{"compound": "orthorhombic Ni4Si3", "space_group": "Pmc21", "method": "r2SCAN meta-GGA", "theoretical band gap [eV]": 0.00}
{"compound": "trigonal MoN4", "space_group": "P312", "method": "r2SCAN meta-GGA", "theoretical band gap [eV]": 0.00}
{"compound": "AuZn2Bi", "space_group": "P4/nmm", "method": "r²SCAN+rVV10", "theoretical band gap [eV]": 0.00}
{"compound": "monoclinic BaY2SnSe6", "space_group": "P21/m", "method": "r2SCAN meta-GGA", "theoretical band gap [eV]": 0.77}
{"compound": "triclinic Cu3Si3B2", "space_group": "P-1", "system": "treated as non-magnetic", "method": "r2SCAN meta-GGA", "theoretical band gap [eV]": 0.00}
{"compound": "cubic Sm3Ir3O11", "space_group": "Pn-3", "method": "r2SCAN meta-GGA", "remark": "4f levels left out", "theoretical band gap [eV]": 0.12}
{"compound": "monoclinic MnFeSe2I", "space_group": "C2/m", "method": "r²SCAN+rVV10", "theoretical band gap [eV]": 0.76}
{"compound": "trigonal MgB3N3Se", "space_group": "P-3", "method": "HSE06 hybrid DFT", "theoretical band gap [eV]": 3.94}
{"compound": "Mn2Pd", "space_group": "Fd-3m", "method": "r2SCAN meta-GGA", "theoretical band gap [eV]": 0.00}
{"compound": "trigonal TlBa2Hf2TaO9", "space_group": "P-3m1", "method": "HSE06 hybrid DFT", "theoretical band gap [eV]": 3.41}
{"compound": "triclinic Ag2BiGeO5", "space_group": "P-1", "method": "r²SCAN+rVV10", "theoretical band gap [eV]": 0.61}
{"compound": "monoclinic ordered In0.25Ga0.75N", "space_group": "Cm", "experiment": "In0.25Ga0.75N (alloy, wurtzite, P63mc): band gap = 2.71 eV (film, spectroscopic ellipsometry)", "method": "HSE06 hybrid DFT", "theoretical band gap [eV]": 2.28}
{"compound": "orthorhombic Bi2Fe2O7", "space_group": "Ima2", "method": "HSE06 hybrid DFT", "theoretical band gap [eV]": 0.72}
{"compound": "monoclinic Mg3GaN3", "space_group": "C2/m", "method": "r2SCAN meta-GGA", "theoretical band gap [eV]": 2.05}
{"compound": "hexagonal Ti2Co3Si", "space_group": "P63/mmc", "method": "r2SCAN meta-GGA", "theoretical band gap [eV]": 0.00}
{"compound": "orthorhombic NiCoSe4", "space_group": "Pca21", "method": "r2SCAN meta-GGA", "theoretical band gap [eV]": 0.00}
{"compound": "Cd4Ta2O9", "space_group": "P-3c1", "method": "HSE06 hybrid DFT", "theoretical band gap [eV]": 3.88}
{"compound": "orthorhombic PtO(SeO4)", "space_group": "P212121", "method": "r²SCAN+rVV10", "theoretical band gap [eV]": 1.22}
{"compound": "monoclinic Ca3RuO5", "space_group": "P21/c", "method": "r2SCAN meta-GGA", "theoretical band gap [eV]": 0.34}
{"compound": "alpha-diiron trioxide", "experiment": "band gap = 2.3 eV", "method": "HSE06 hybrid DFT", "theoretical band gap [eV]": 3.42}
{"compound": "trigonal Hf2TiC3", "space_group": "P-3m1", "method": "r2SCAN meta-GGA", "theoretical band gap [eV]": 0.00}
{"compound": "orthorhombic N2S3Cl", "space_group": "Pbca", "method": "HSE06+D3", "theoretical band gap [eV]": 1.91}
{"compound": "orthorhombic Fe2Se3 (diiron triselenide)", "space_group": "Cmc21", "method": "HSE06 hybrid DFT", "theoretical band gap [eV]": 1.43}
{"compound": "La4Fe6O15", "space_group": "Cm", "method": "HSE06 hybrid DFT", "theoretical band gap [eV]": 3.28}
{"compound": "ZrSnO3", "space_group": "P21/c", "method": "r²SCAN+rVV10", "theoretical band gap [eV]": 2.58}
{"compound": "monoclinic AgAl3O5", "space_group": "P21/m", "method": "r2SCAN meta-GGA", "theoretical band gap [eV]": 2.02}
{"compound": "orthorhombic YMnO2(BO3)", "space_group": "Pmmn", "method": "r²SCAN+U", "theoretical band gap [eV]": 1.02}
{"compound": "monoclinic Li2AgF6", "space_group": "P21/c", "method": "r2SCAN meta-GGA", "theoretical band gap [eV]": 0.77}
{"compound": "monoclinic TaOI2Cl", "space_group": "C2/m", "method": "r²SCAN+rVV10", "theoretical band gap [eV]": 1.66}
{"compound": "hexagonal MgBe3TiB3P3O18", "space_group": "P-6c2", "method": "HSE06 hybrid DFT", "theoretical band gap [eV]": 4.27}
{"compound": "LaYIrO5", "space_group": "C2/m", "method": "HSE06 hybrid DFT", "theoretical band gap [eV]": 1.50}
{"compound": "rhombohedral NaNbO3 (sodium metaniobate)", "space_group": "R3c", "experiment": "NaNbO3 (Pbcm): band gap = 3.4 eV (photoconductivity)", "method": "HSE06 hybrid DFT", "theoretical band gap [eV]": 4.30}